DFT results

| compound | space group | system | method | remark | result | experimental value |
|---|---|---|---|---|---|---|
| tetragonal CoCu2Sr2O2S2 | I4/mmm | - | HSE06 | - | largest single-site spin moment (m_max) 2.599 μB | ordered moment 3.81 μB (for Co, powder neutron diffraction) |
| orthorhombic SnHfS3Se (1 1 0) | Imm2 | thickness t = 15.6 Å | HSE06 | - | surface energy γ 0.35 J/m^2 | - |
| cubic perovskite TaKO3 | - | Sr dopant on a K site (SrK), x_Sr = 25% | LAK | - | calculated widest band gap in the vicinity of the Fermi level 3.018 eV; calculated energy separation between the highest filled and lowest empty states 0.000 eV | undoped TaKO3 (perovskite, Pm-3m): band gap 3.6 eV |
| trigonal Bi2Ag5O6 | P-31m | Mn dopant on an Ag site (MnAg) (3-fold site), 1/15 substitution | PBEsol | - | energy of substitution -2.86 eV | - |
| tetragonal ScGe2TaO8 | I-4 | neutral Ge vacancy (VGe) (site 2 of 2), 24-atom simulation cell | PBEsol | - | cell spin magnetic moment 4 μB; largest single-site spin moment (m_max) 0.637 μB | - |
| monoclinic ordered Ga0.625Al0.375Sb | Cm | Si dopant on a Ga site (SiGa) (site 2 of 3), x_Si = 10% | PBEsol | - | calculated energy separation between the highest filled and lowest empty states 0.000 eV | - |
| rhombohedral Sb3Te2 (10-11) | R-3m | thickness t = 10.9 Å | HSE12 | - | workfunction 4.97 eV | - |
| Cr3Si-type V3Ge | - | Cr dopant on a Ge site (Cr_Ge), x_Cr = 12.5% | r²SCAN | - | density of states within about 0.4 eV of the Fermi energy 1.099 states/eV per atom | - |
| tetragonal AgIrRu6 | P4/mmm | neutral Ir vacancy (VIr), 32-atom simulation cell | r²SCAN | - | density of states within about 0.4 eV of the Fermi energy 1.294 states/eV per atom | - |
| RbCaCl3 | R3c | neutral Ca-on-Rb antisite, 40-atom cell, from the pure elements | optB88-vdW | doubtful: it includes the strain energy of another functional's geometry | formation energy E_f 1.86 eV | - |
| Ti5Ru6Zn | Immm | neutral Zn-on-Ru antisite (next to 6 Ru, 6 Ti and 2 Zn), 24-atom cell | PBEsol | - | density of states within about 0.4 eV of the Fermi energy 0.426 states/eV per atom | - |
| GaN | P42/mnm | neutral Ga vacancy, 32-atom cell | HSE06 | - | calculated widest band gap in the vicinity of the Fermi level 1.193 eV; calculated energy separation between the highest filled and lowest empty states 0.727 eV; cell spin magnetic moment 3 μB; largest single-site spin moment (m_max) 0.612 μB | undoped GaN (phase not stated): band gap 3.4 eV (direct, approximate) |
| monoclinic LaSeO3F (0 1 0) | P21/m | thickness t = 3.7 Å | HSE12s | - | conduction band minimum below the vacuum level 2.12 eV | - |
| tetragonal CdAs2 (0 0 1) | P41212 | thickness t = 10.3 Å | r²SCAN | - | ionization energy 4.74 eV | - |
| trigonal Sn5Ge5Si2 | P3m1 | Pb dopant on a Ge site (PbGe) (site 1 of 5), 1/15 substitution | r²SCAN | - | calculated energy separation between the highest filled and lowest empty states 0.000 eV | - |
| monoclinic BiIn2LaTe4 | P2/m | Sn dopant on a Bi site (SnBi), 1/4 substitution | PET-OMat-S (machine-learned potential) | - | energy of substitution -0.30 eV | - |
| Al2AsSb | R-3m | - | PBEsol | - | density of states within about 0.2 eV of the Fermi energy 0.371 states/eV per atom; mean carrier speed at the Fermi energy 8.377 10⁵ m/s; G_VRH 31.50 GPa; Hill Young's modulus EH 83.16 GPa; C11 122.1 GPa; C12 52.48 GPa | - |
| GeSiC3 | Cm | - | HSE06 | - | density of states within about 0.4 eV of the Fermi energy 0.104 states/eV per atom | - |
| hexagonal Sn2RuZr6 | P-62m | neutral H interstitial defect (H_i), 27-site supercell, all Δμ = 0 relative to the elemental phases | PBEsol | - | formation energy E_f -0.82 eV | - |
| tetragonal Al2InNAs2 | I-4m2 | neutral native As interstitial (As_i), 30-atom simulation cell | HSE06 | - | calculated widest band gap in the vicinity of the Fermi level 0.722 eV; calculated energy separation between the highest filled and lowest empty states 0.000 eV | - |
| tetragonal IrRuLaP2 (1 0 0) | P4/nmm | thickness t = 4.2 Å | HSE06 | doubtful | density of states within about 0.2 eV of the Fermi energy 0.486 states/eV per atom | - |
| BeTl2GeTe4 | I-42m | (001) surface, 13.1 Å film | HSEsol | doubtful: it includes the strain energy of another functional's geometry | surface energy γ 0.58 J/m^2 | - |
| Cd2SeTe | P3m1 | S substituting for Te, 1 in 9 | PBEsol | - | energy of substitution -0.54 eV | - |
| hexagonal ordered Hf2In0.5Ga0.5N (11-20) | P-6m2 | thickness t = 4.8 Å | HISS | - | calculated band gap 0.00 eV | - |